1. cubic scandium orthoniobate [No. 216]: HSE06 computed energy gap 6.14 eV [expt.: ScNbO4 (P2/c): optical gap 4.8 eV (from a fit with excitons, not a Tauc plot, at room temperature, by diffuse reflectance, on a powder)]
2. trigonal Ca<sub>3</sub>Se<sub>2</sub>Te [No. 164]: HSE06 computed energy gap 2.36 eV
3. gamma-In2S3 [P-3m1]: r2SCAN computed energy gap 1.14 eV [expt.: In2S3 (γ, P-3m1): optical gap 1.44 eV (300 K, Sb-doped, absorption)]
4. monoclinic Au<sub>2</sub>Ga<sub>2</sub>Se<sub>3</sub>Te [No. 5]: HSE06 computed energy gap 0.81 eV
5. tetragonal intermetallic TaPtZn<sub>2</sub> [No. 99]: HSE06 computed energy gap 0.00 eV
6. NaTlSe2 [R-3m], on the lattice of NaTlS2: HSE06 computed energy gap 0.64 eV
7. rhombohedral Ca<sub>2</sub>SeTe [No. 160]: PBEsol computed energy gap 1.38 eV
8. tetragonal intermetallic TiPt<sub>6</sub>Pd [No. 123]: PBEsol computed energy gap 0.00 eV
9. tetragonal HfNi<sub>2</sub>Si<sub>2</sub> (hafnium nickel silicide) [No. 139]: r²SCAN+rVV10 computed energy gap 0.00 eV
10. trigonal Mg<sub>2</sub>SSe<sub>3</sub>Zn<sub>2</sub> [No. 156], [11-20] axis strained uniaxially by +2%: B1WC computed energy gap 2.49 eV
11. PtGa [P63/mmc]: LDA computed energy gap 0.00 eV [expt.: PtGa (B20, P213): band gap 0 eV (a metal, no gap)]
12. 2H-carborundum [No. 186], [0001] axis strained uniaxially by -3%: DD-RSH-CAM computed energy gap 3.47 eV [expt.: unstrained SiC (2H, P63mc): band gap 3.2 eV]